When a tin-on-magnesium substitution in ilmenite-type magnesium metagermanate (R-3, No. 148) (sublattice concentration 1/8) is calculated with vdW-DF3-opt1, the substitution energy is 5.70 eV.

When Fe substituting for Ti in Ba2ZrTiO6 (P4mm) (1 in 4) is calculated with hybrid DFT (HSE06), the computed widest gap near the Fermi level is 2.046 eV, the computed gap between filled and empty levels is 2.046 eV, the net spin moment of the cell is 4 μB and the largest spin moment on one atom is 3.392 μB. As measured, undoped Ba2ZrTiO6 (alloy, Pm-3m) has a band gap of 3.3 eV (diffuse reflectance).